First-principles data

At the r²SCAN level, wurtzite aluminum phosphide [P6<sub>3</sub>mc, hexagonal] (biaxially strained by +2% in the (0001) plane) shows an average volume per atom of 21.1 Å^3/atom.

At the DFT-LDA level, SnPbP<sub>2</sub> [P-6m2, hexagonal] shows a theoretical density of 6.163 g/cm^3, an average nearest-neighbor distance ⟨d<sub>NN</sub>⟩ of 2.698 angstrom, an a-axis length of 4.673 angstrom, a cell parameter along the c axis of 5.526 angstrom and an average nearest-neighbor distance at the 5-coordinate P site of 2.724 angstrom.

At the GGA-PBE level, GaAlBi2 [P-4m2] shows a lowest zone-centre optic mode frequency (negative when imaginary) of 34.36 cm⁻¹.

At the GGA-PBEsol level, rock-salt PbSe [Fm-3m] shows a Poisson's ratio (Hill) of 0.264, a polycrystalline longitudinal elastic wave velocity v<sub>l</sub> of 3.365 km/s, a S-wave velocity of the polycrystalline material of 1.905 km/s and a Debye temperature from elastic constants of 206.8 K. Experiment gives it a Poisson's ratio of 0.27 (polycrystal), a longitudinal speed of sound of 3220 m/s (NaCl type), a transverse speed of sound of 1750 m/s (300 K, ultrasonic pulse-echo) and a Debye temperature of 138 K (cubic, single crystal).

According to GGA-PBE, ordered Si<sub>0.125</sub>Ge<sub>0.875</sub> [Cm, monoclinic] (biaxially strained by -1% in the (010) plane) has an average volume per atom of 23.1 Å^3/atom.

According to r²SCAN, NbZr2Ta5Si4 [Cmm2] has an average DOS within approximately ±0.4 eV of the Fermi level of 0.557 states/eV per atom.

According to r2SCAN+rVV10, trigonal In7GaZrSe7 [No. 156] has a formation enthalpy of -0.52 eV/atom.

At the GFN1-xTB (tight binding) level, SiGe [P-6m2] (remark: without LO-TO splitting) shows a highest phonon wavenumber at q = 0 (without LO–TO splitting) of 435 cm⁻¹. Experiment gives Si0.5Ge0.5 (diamond-type random alloy, Fd-3m) a highest zone-centre phonon of 490 cm⁻¹ (film, 300 K, Raman scattering).

At the PET-MAD-S 1.6 (machine-learned potential) level, Pt3Zn3Sn2 [Pmm2] shows a lowest zone-centre optic mode frequency (negative when imaginary) of 32.89 cm⁻¹.

At the r²SCAN level, brownmillerite tetracalcium aluminoferrite shows a magnetic moment per atom of 0.00 Bohr magnetons per atom.

At the mBJ level, ordered Hf<sub>0.75</sub>Zr<sub>0.25</sub>Se<sub>2</sub> [P-42m, tetragonal] (remark: doubtful) shows a direction-averaged hole mass m<sub>h</sub> (harmonic mean) of 0.409 m0.

At the GGA-PBE level, ordered Al<sub>0.25</sub>In<sub>0.75</sub>P<sub>0.25</sub>As<sub>0.75</sub> [Amm2, orthorhombic] shows a theoretical density of 4.791 g/cm^3, an average nearest-neighbor distance ⟨d<sub>NN</sub>⟩ of 2.536 angstrom, an a-axis length of 4.249 angstrom, a b-axis length of 8.504 angstrom, a cell parameter along the c axis of 12.03 angstrom and an average nearest-neighbor distance at the 4-coordinate Al site of 2.513 angstrom.

At the GGA-PBEsol level, PdPtFe<sub>6</sub> [P4/mmm, tetragonal] (shear strain of +2.4% between the [100] and [001] directions) shows an average DOS within approximately ±0.2 eV of the Fermi level of 1.134 states/eV per atom, a spin polarisation near the Fermi level of -52.06 %, a largest local spin magnetic moment μ<sub>spin</sub> of 2.670 Bohr magnetons, a strain energy of 1.917 meV atom⁻¹ and a τ<sub>shear</sub> of 2.099 GPa.

According to DFT-LDA, TaV [R-3m, rhombohedral] (remark: doubtful: it relaxed to a cell whose proportions differ from the given one's by over 8%) has an average volume per atom of 15.4 Å^3/atom.

According to GGA-PBE, ordered Ta<sub>0.5</sub>Nb<sub>0.5</sub>Al<sub>5</sub> [P312, trigonal] has an a-axis length of 5.011 angstrom, a cell parameter along the c axis of 9.033 angstrom, a theoretical density of 4.596 g/cm^3, an average nearest-neighbor distance ⟨d<sub>NN</sub>⟩ of 2.806 angstrom, a shortest Al–neighbor distance in the first coordination shell of 2.803 angstrom and a longest Al–X distance (X = first-shell neighbor) of 2.926 angstrom.

At the GGA-PBEsol level, cubic perovskite RbZnF3 [Pm-3m] (-1% biaxial strain in the (110) plane) shows a lowest zone-centre optic mode frequency (negative when imaginary) of 114.9 cm⁻¹, an average ε<sub>∞</sub> of 2.556 and an orientationally averaged refractive index in the long-wavelength limit of 1.599. Experimentally, unstrained RbZnF3 (Pm-3m) has a refractive index of 1.508 (powder, at 589 nm, grain immersion).

According to PBE+D3(BJ), MoSTe [R3m, rhombohedral] (biaxially strained by -1.2% in the (0001) plane) has an average volume per atom of 20.0 Å^3/atom.

At the GGA-PBEsol level, HgCd<sub>2</sub>Te<sub>3</sub> [I-4m2, tetragonal] (biaxially strained by -2.4% in the (001) plane) (remark: without LO-TO splitting) shows a highest phonon wavenumber at q = 0 (without LO–TO splitting) of 154 cm⁻¹.

At the GGA-PBE level, TiSi<sub>2</sub>O<sub>6</sub> [C222, orthorhombic] (-1.6% strain applied along the [010] axis) shows a strain energy of 1.107 meV atom⁻¹ and an applied uniaxial stress (σ > 0 for tension) of -1.261 GPa.

At the GGA-PBEsol level, TiSiC<sub>2</sub> [P3m1, trigonal] (biaxially strained by +1.5% in the (0001) plane) shows a direction-averaged hole mass m<sub>h</sub> (harmonic mean) of 0.345 m0, a strain energy of 4.365 meV atom⁻¹ and a direction-averaged in-plane stress σ<sub>ip</sub> (positive for tension) of 4.052 GPa.

At the GGA-PBEsol level, Cd2Zn6S7Se [Cm] (+1.5% biaxial strain in the (010) plane) shows an a-axis length of 26.95 angstrom, a b-axis length of 3.830 angstrom, a cell parameter along the c axis of 6.823 angstrom, a theoretical density of 4.486 g/cm^3, an average nearest-neighbor distance ⟨d<sub>NN</sub>⟩ of 2.368 angstrom and a shortest S–neighbor distance in the first coordination shell of 2.325 angstrom.

At the GGA-PBEsol level, ordered Mg<sub>0.5</sub>Zn<sub>0.5</sub>O [P4mm, tetragonal] (-1.5% strain applied along the [001] axis) shows a strain energy of 1.462 meV atom⁻¹ and an applied uniaxial stress (σ > 0 for tension) of -3.254 GPa.

At the GGA-PBE level, ordered In<sub>0.5</sub>Ga<sub>0.5</sub>P<sub>0.5</sub>As<sub>0.5</sub> [R3m, rhombohedral] (biaxially strained by -1.5% in the (0001) plane) shows an a-axis length of 4.079 angstrom, a cell parameter along the c axis of 20.43 angstrom, a theoretical density of 4.915 g/cm^3, an average nearest-neighbor distance ⟨d<sub>NN</sub>⟩ of 2.447 angstrom, a shortest P–neighbor distance in the first coordination shell of 2.379 angstrom and a longest P–X distance (X = first-shell neighbor) of 2.534 angstrom.

According to r2SCAN+D3(BJ), Al2TeSe [P63mc] has an electron effective mass of 0.44 m0.

According to r²SCAN, TiNiPr<sub>2</sub>O<sub>6</sub> [Fm-3m, cubic] has a calculated band gap E<sub>g</sub> of 0.00 eV.

At the rSCAN level, Au<sub>2</sub>Y [P6/mmm, hexagonal] (at 3 GPa) shows an average DOS within approximately ±0.2 eV of the Fermi level of 0.646 states/eV per atom.

According to PET-OMat-S (machine-learned potential), ordered Zr<sub>0.25</sub>Ti<sub>0.75</sub>O<sub>2</sub> [C222, orthorhombic] has an average volume per atom of 12.4 Å^3/atom.

At the r²SCAN level, Al<sub>2</sub>NP [P3m1, trigonal] shows an average volume per atom of 15.0 Å^3/atom.

At the DFT-LDA level, NiMnP [P-62m, hexagonal] shows an average DOS within approximately ±0.2 eV of the Fermi level of 0.672 states/eV per atom, a spin polarisation near the Fermi level of -49.44 % and a largest local spin magnetic moment μ<sub>spin</sub> of 2.629 Bohr magnetons.

According to MACE-MPA-0+D3(BJ) (machine-learned potential), YLuAl2O6 [P-3m1] (+0.8% biaxial strain in the (10-10) plane) has a strain energy of 1.213 meV atom⁻¹ and a direction-averaged in-plane stress σ<sub>ip</sub> (positive for tension) of 2.099 GPa.

At the PET-MAD-S 1.6 (machine-learned potential) level, NbLa<sub>3</sub>O<sub>7</sub> [Cmcm, orthorhombic] shows an average volume per atom of 14.9 Å^3/atom. Experimentally, it has a volume of 15.01 Å³/atom (diffraction).

At the GGA-PBEsol level, CsGaOSe [Pmm2] (at 2 GPa) shows an average DOS within approximately ±0.2 eV of the Fermi level of 0.219 states/eV per atom and an average band velocity magnitude at E<sub>F</sub> of 3.461 10⁵ m/s.